DFT results

Task: estimate the r2SCAN result for Nb2RuAg3 intermetallic (P6_3/mmc).
Answer: frequency of the lowest Γ-point optical mode (negative values denote imaginary frequencies) -80.66 cm^-1

Task: estimate the HSE06 result for V4C2SnPb (P-6m2).
Answer: frequency of the lowest Γ-point optical mode (negative values denote imaginary frequencies) 58.42 cm^-1

Task: estimate the MEAM (force field) result for CrCo4 intermetallic (I4/m).
Answer: frequency of the lowest Γ-point optical mode (negative values denote imaginary frequencies) 165.4 cm^-1

Task: estimate the PBEsol result for Sr2ZrHfO6 (strontium zirconium hafnium oxide) (C2/m).
Answer: frequency of the lowest Γ-point optical mode (negative values denote imaginary frequencies) 73.88 cm^-1

Q: What does SevenNet-l3i5 (machine-learned potential) give for Mo2HfVN4 (R3m)?
A: The frequency of the lowest Γ-point optical mode (negative values denote imaginary frequencies) is -128.3 cm^-1.

Q: What does SevenNet-0+D3(BJ) (machine-learned potential) give for Ga4AlAs3Sb2 (Imm2)?
A: The frequency of the lowest Γ-point optical mode (negative values denote imaginary frequencies) is 42.23 cm^-1.

Task: estimate the SevenNet-0 (machine-learned potential) result for TlCoCrO6 (thallium cobalt chromium oxide) (P312).
Answer: frequency of the lowest Γ-point optical mode (negative values denote imaginary frequencies) -53.44 cm^-1

Task: estimate the PET-OMat-S (machine-learned potential) result for HfMoW2Si4 (hafnium molybdenum tungsten silicide) (Pmmm).
Answer: frequency of the lowest Γ-point optical mode (negative values denote imaginary frequencies) -157.4 cm^-1

Q: What does rev-vdW-DF2 give for ReSTe (P6_3mc)?
A: The frequency of the lowest Γ-point optical mode (negative values denote imaginary frequencies) is 20.35 cm^-1.

Task: estimate the SevenNet-0 (machine-learned potential) result for IrSbP (P2_1/c).
Answer: frequency of the lowest Γ-point optical mode (negative values denote imaginary frequencies) 47.79 cm^-1

Q: What does PET-OMat-S (machine-learned potential) give for Zr3TaGa2C2 (zirconium tantalum gallium carbide) (P-3m1)?
A: The frequency of the lowest Γ-point optical mode (negative values denote imaginary frequencies) is 35.66 cm^-1.

Q: What does PET-MAD-S 1.6+D3(BJ) (machine-learned potential) give for ZnAl3AsSe4 (P1)?
A: The frequency of the lowest Γ-point optical mode (negative values denote imaginary frequencies) is 90.48 cm^-1.

Task: estimate the SevenNet-0 (machine-learned potential) result for Ba2C2I (C2/c) (remark: doubtful: it relaxed to a cell whose proportions differ from the given one's by over 8%).
Answer: frequency of the lowest Γ-point optical mode (negative values denote imaginary frequencies) 22.69 cm^-1

Q: What does HSE06 give for NiPtPdCu intermetallic (F-43m)?
A: The frequency of the lowest Γ-point optical mode (negative values denote imaginary frequencies) is -160.1 cm^-1.

Q: What does MACE-MPA-0 (machine-learned potential) give for Ge5Si4C (Imm2)?
A: The frequency of the lowest Γ-point optical mode (negative values denote imaginary frequencies) is 67.98 cm^-1.

Q: What does r²SCAN+D3(BJ)-ATM give for tetragonal perovskite BaTiO3?
A: The frequency of the lowest Γ-point optical mode (negative values denote imaginary frequencies) is -123.9 cm^-1, the average electronic part of the relative permittivity is 5.517, the long-wavelength index of refraction (isotropic average) is 2.349 and the linear birefringence (e-ray index minus o-ray index) is -0.139.
When BaTiO3 (P4mm) is measured, the electronic permittivity is 5.3 (tetragonal perovskite, single crystal, ellipsometry), the refractive index is 2.4 (average) and the size of the birefringence is 0.064 (single crystal, at 600 nm).

Task: estimate the PBEsol result for MnRuNi2Al4 intermetallic (P4/mmm).
Answer: frequency of the lowest Γ-point optical mode (negative values denote imaginary frequencies) 109.2 cm^-1

Task: estimate the PBEsol result for Nb4Co3Ni intermetallic (Amm2).
Answer: frequency of the lowest Γ-point optical mode (negative values denote imaginary frequencies) -32.70 cm^-1

Q: What does PBEsol give for Ac2SeTeCl2 (P-3m1)?
A: The frequency of the lowest Γ-point optical mode (negative values denote imaginary frequencies) is 49.72 cm^-1.

Q: What does SevenNet-0 (machine-learned potential) give for Zr4AuIn3 intermetallic (P4/mmm)?
A: The frequency of the lowest Γ-point optical mode (negative values denote imaginary frequencies) is 37.70 cm^-1.

Task: estimate the r2SCAN result for LiHg2AlSe4 (lithium mercury aluminum selenide) (I-4).
Answer: frequency of the lowest Γ-point optical mode (negative values denote imaginary frequencies) 29.39 cm^-1

Q: What does PET-MAD-S 1.6 (machine-learned potential) give for Pb2CdSnTe4 (lead cadmium tin telluride) (R3m)?
A: The frequency of the lowest Γ-point optical mode (negative values denote imaginary frequencies) is 21.91 cm^-1.

Task: estimate the PET-OMat-S (machine-learned potential) result for YCu2Al3 intermetallic (P6/mmm).
Answer: frequency of the lowest Γ-point optical mode (negative values denote imaginary frequencies) 124.0 cm^-1

Task: estimate the MACE-MPA-0 (machine-learned potential) result for Mn2Pd4InP (manganese palladium indium phosphide) (R-3m).
Answer: frequency of the lowest Γ-point optical mode (negative values denote imaginary frequencies) -99.18 cm^-1

Q: What does r2SCAN give for HgAl2O4 (P-42m)?
A: The frequency of the lowest Γ-point optical mode (negative values denote imaginary frequencies) is 51.55 cm^-1.

Task: estimate the MACE-MPA-0 (machine-learned potential) result for SnGeO3 (Cmcm).
Answer: frequency of the lowest Γ-point optical mode (negative values denote imaginary frequencies) 70.86 cm^-1

Q: What does PBEsol give for SnPd2SbBi2 (Cm)?
A: The frequency of the lowest Γ-point optical mode (negative values denote imaginary frequencies) is 51.96 cm^-1.

Task: estimate the PET-OMAD-S (machine-learned potential) result for Sn3Se2Te (P2/m).
Answer: frequency of the lowest Γ-point optical mode (negative values denote imaginary frequencies) -44.26 cm^-1

Task: estimate the PET-OMAD-S (machine-learned potential) result for La5Se4S (I4/mmm).
Answer: frequency of the lowest Γ-point optical mode (negative values denote imaginary frequencies) 19.12 cm^-1

Task: estimate the PET-OMat-S (machine-learned potential) result for AgCu2Sn4 intermetallic (R-3m).
Answer: frequency of the lowest Γ-point optical mode (negative values denote imaginary frequencies) 47.84 cm^-1

Task: estimate the MACE-MPA-0 (machine-learned potential) result for Dy2Pd3ZnSi4 (P-4m2).
Answer: frequency of the lowest Γ-point optical mode (negative values denote imaginary frequencies) 62.23 cm^-1

Q: What does LDA give for MnFe3B4 (Pmm2)?
A: The frequency of the lowest Γ-point optical mode (negative values denote imaginary frequencies) is 174.6 cm^-1.